BaRhGa (P4/nmm, tetragonal), at the lattice parameters of SrRhGa by DFT-HSE06 => calculated band gap Eg 0.0 eV
In3GaP4 (Pm) by DFT (LDA) => calculated band gap Eg 0.5 eV [measured: In0.75Ga0.25P (P63mc): band gap = 1.6 eV (nanostructure, 10 K, photoluminescence assigned to band-to-band emission)]
Pb₂ZnSn₃S₆ (C2/m, monoclinic) by DFT-PBEsol => volumetric mass density 6.109 g/cm³, average nearest-neighbour interatomic distance 2.619 Å, a-axis lattice constant 17.84 Å, unit-cell edge length b 4.069 Å, c 8.133 Å, interaxial angle β in the conventional cell 108.7 degrees
Ba4SeS2Te (Pmmm), +1% uniaxial strain along [001] by DFT-r2SCAN => volume 37 Å³/atom
CdBe₇S₅Se₃ (P3m1, trigonal), +1.5% biaxial strain parallel to (0001) by DFT-PBEsol => softest optical mode frequency at q = 0 (negative if unstable) 38.34 cm⁻¹, direction-averaged optical dielectric constant 5.810, direction-averaged n(0) 2.410, optical birefringence (extraordinary minus ordinary) 0.040
RbCsS (P4/nmm, tetragonal) by DFT-HSE06 => E_f -1.0 eV/atom
BeCdSi2P4 (I-4) by DFT-PBEsol => direction-averaged optical dielectric constant 10.75, direction-averaged n(0) 3.278
CaLaAg₂ (Fm3̄m, cubic) by PET-OMAD-S (machine-learned potential) => E_f -0.3 eV/atom
YCoSi (P4/nmm, tetragonal) by DFT-PBEsol => elastic constant C13 84.75 GPa, elastic constant C33 108.1 GPa, elastic constant C44 63.86 GPa, maximum site-projected spin moment 0.037 Bohr magnetons, ν_VRH 0.273, aggregate compressional wave velocity VP 5.482 km/s
Rb2Ba2BiSb (P-4m2) by DFT-r2SCAN => calculated direct band gap 1.158 eV
SeO2 (P42/mbc), -2% biaxial strain in the (001) plane by AK13 => calculated direct band gap 4.283 eV
blue gold (AuIn₂), +1.6% [111] uniaxial strain by HISS => DOS near EF (about ±0.2 eV) 0.290 states/eV per atom, mean Fermi speed 14.05 10⁵ m/s, applied uniaxial stress (σ > 0 for tension) 0.734 GPa
YAuNi (Imma) by SG4 => volume 17 Å³/atom
TaNb₂Au₆ (R3̄m, rhombohedral) by DFT-HSE06 => E_f -0.1 eV/atom
TiAl₅ (Amm2, orthorhombic) by PET-OMAD-S (machine-learned potential) => volume 16 Å³/atom
BaPtO3 (Cmcm), on the lattice of SrPtO3 by DD-RSH-CAM => calculated band gap Eg 3.2 eV
MgYPdCu (F4̄3m, cubic) by sX-LDA => calculated band gap Eg 0.0 eV
Mo₃Ag (Pm3̄n, cubic) by DFT-r2SCAN => E_f 0.4 eV/atom
CaAgSeCl (R3̄m, rhombohedral), +3% (0001) biaxial strain, out-of-plane dimension fixed by TASK => calculated direct band gap 2.865 eV
ordered ZrTe₀.₇₅Se₀.₂₅ (I4mm, tetragonal) by HSE06+D3(BJ) => volume 22 Å³/atom
ScRhNiZn (F-43m) by DFT-PBEsol => polarization-averaged intraband plasma energy 3.810 eV, mean ρ0 × λ over crystal directions 12.80 10⁻¹⁶ Ω m², ν_VRH 0.390
MoPbO2 (C2/m) by DFT (LDA) (remark: doubtful: the run may have ended in a false, metastable or unconverged electronic or spin state) => DOS near EF (about ±0.4 eV) 0.975 states/eV per atom, maximum site-projected spin moment 0.000 Bohr magnetons
K5RbAu4BrCl (Imm2) by PBEsol+D3 => E_f -0.7 eV/atom
ordered Mg₀.₅Zn₀.₅SnAs₂ (I4̄, tetragonal), +1% biaxial strain parallel to (100) by DFT-PBEsol => softest optical mode frequency at q = 0 (negative if unstable) 57.16 cm⁻¹